DFT results

| crystal | space group | system | method | remark | result | measured |
|---|---|---|---|---|---|---|
| trigonal SnGa<sub>2</sub>Ni<sub>2</sub> | P-3m1, #164 | under biaxial strain of -1.5% in the (0001) plane | HSE06 | without LO-TO splitting | ω<sub>max</sub>(Γ) 255 cm-1 | - |
| tetragonal ordered AlP<sub>0.5</sub>As<sub>0.5</sub> | P-4m2, #115 | -1.2% strain applied along the [001] axis | HSE06 | - | computed direct band gap 2.078 eV | - |
| rock-salt lead monoselenide | - | uniaxial [111] strain of -3.6%, laterally clamped | HSE06 | - | computed direct band gap 0.620 eV; energy relative to the unstrained structure 9.280 meV/atom; axial stress under uniaxial loading (tensile positive) -2.847 GPa | unstrained PbSe (rocksalt, Fm-3m): smallest direct gap = 0.29 eV (300 K, direct) |
| monoclinic magnesium metagermanate | P2<sub>1</sub>/m, #11 | under biaxial strain of +1.2% in the (001) plane | rVV10 | - | computed direct band gap 2.774 eV | unstrained MgGeO3 (Pbca): optical gap = 5.68 eV (polycrystal, 295 K, diffuse reflectance) |
| tetragonal Pt<sub>2</sub>Ru | I4/mmm, #139 | - | TPSS | - | density of states N(E) averaged over approximately E<sub>F</sub> ± 0.2 eV 1.020 states/eV per atom; Fermi-surface average of v<sub>F</sub> 3.627 10⁵ m/s | - |
| SrCaLi2P2 | P-3m1 | - | HSE06 | - | computed bandgap 1.9 eV | - |
| Ti4AlC2S | P-6m2 | - | PBEsol | - | density of states N(E) averaged over approximately E<sub>F</sub> ± 0.2 eV 0.287 states/eV per atom; G<sub>VRH</sub> 132.0 GPa; E<sub>Hill</sub> 311.8 GPa; elastic stiffness coefficient c<sub>11</sub> 339.3 GPa; elastic stiffness coefficient c<sub>12</sub> 71.68 GPa; elastic stiffness coefficient c<sub>13</sub> 84.24 GPa | - |
| monoclinic LaRbKSbSe<sub>4</sub> | P2/m, #10 | - | WC | doubtful: it includes the strain energy of another functional's geometry | formation energy per atom -1.2 eV/atom | - |
| tetragonal IrTi<sub>2</sub> | I4/mcm, #140 | - | PBEsol | doubtful: the cell is unstable against strain in DFT | elastic stiffness coefficient c<sub>11</sub> 177.8 GPa; elastic stiffness coefficient c<sub>12</sub> 199.3 GPa; elastic stiffness coefficient c<sub>13</sub> 83.26 GPa; elastic stiffness coefficient c<sub>33</sub> 282.3 GPa; elastic stiffness coefficient c<sub>44</sub> 40.34 GPa | - |
| tetragonal AuAs | P4/nmm, #129 | - | rev-vdW-DF2 | without LO-TO splitting | ω<sub>max</sub>(Γ) 162 cm-1 | - |
| D022 InPd<sub>3</sub> | - | +1.5% strain applied along the [110] axis | PBEsol | - | density of states N(E) averaged over approximately E<sub>F</sub> ± 0.2 eV 0.413 states/eV per atom; Fermi-surface average of v<sub>F</sub> 6.308 10⁵ m/s; energy relative to the unstrained structure 1.159 meV/atom; axial stress under uniaxial loading (tensile positive) 1.571 GPa | - |
| rhombohedral SnMgBr<sub>6</sub> | R-3, #148 | under biaxial strain of +3% in the (0001) plane, other dimensions fixed | EV93 | - | average electronic part of the relative permittivity 4.285; long-wavelength index of refraction (isotropic average) 2.070 | - |